DFT results

Mg2GaBiO6 (R3) | GW (G₀W₀@HSE06) | calculated band gap 3.48 eV
BKN2Na2 (I4/mmm) | DD-r²SCANH | calculated smallest direct gap 4.950 eV
AlGa2PSb2 (I-4m2) | hybrid DFT (HSE06) | calculated smallest direct gap 1.253 eV
As4Au4GeSn3 (P1) | DFT (r2SCAN) | highest zone-centre vibration of the computed cell 240.1 cm⁻¹ | energy of mixing from AuSnAs and AuGeAs in the C2 structure 7.456 meV/atom
W4NbC5 (Amm2) | DFT (r2SCAN) | calculated band gap 0.00 eV
Ag3Al5 intermetallic (Pmm2) | EAM (force field) | volume 16.7 Å³/atom
Ba2Nb2O7 (barium niobium oxide) (C2/m), -3% [010] uniaxial strain | GW (G₀W₀@PBEsol) | calculated smallest direct gap 5.731 eV
Ba2YAuO6 (barium yttrium gold oxide) (Fm-3m) | DFT-PBEsol | Poisson's ratio (Hill average) 0.269 | longitudinal speed of sound in a polycrystal 5.725 km/s | transverse speed of sound in a polycrystal 3.221 km/s | elastic Debye temperature 438.0 K
SiSTe (R-3m), +0.75% biaxial strain in the (0001) plane | r²SCAN+D3(BJ) (remark: without LO-TO splitting) | highest zone-center phonon 431 cm-1
AsGa5PSb3 (R3m), under biaxial strain of -0.8% in the (10-10) plane | hybrid DFT (HSE06) | energy relative to the unstrained cell 1.485 meV/atom | mean in-plane stress, positive in tension -1.146 GPa
Hg2SiSeS3 (P1) | PET-OMAD-S (machine-learned potential) (remark: without LO-TO splitting) | highest zone-center phonon 499 cm-1
AsBaISr (R3m) | HISS (remark: without LO-TO splitting) | highest zone-center phonon 150 cm-1
MoZr2C3 (molybdenum zirconium carbide) (P3m1) | hybrid DFT (HSE06) | volume 14.9 Å³/atom
HfZn2Sb (hafnium zinc antimonide) (I-4m2) | MACE-MPA-0 (machine-learned potential) | elastic constant C44 63.83 GPa | Poisson's ratio (Hill average) 0.269 | longitudinal speed of sound in a polycrystal 4.376 km/s | transverse speed of sound in a polycrystal 2.461 km/s | elastic Debye temperature 309.9 K
CaF2 (Fm-3m), +1.5% uniaxial strain along [110] | DFT (r2SCAN) | volume 13.5 Å³/atom [experiment: unstrained CaF2 (Fm-3m): volume = 13.50 Å³/atom (100 K, diffraction)]
PtAl4Sn intermetallic (P4/mmm) | PET-OMat-S (machine-learned potential) | elastic constant C44 12.04 GPa | Poisson's ratio (Hill average) 0.411 | longitudinal speed of sound in a polycrystal 4.104 km/s | transverse speed of sound in a polycrystal 1.598 km/s | elastic Debye temperature 198.0 K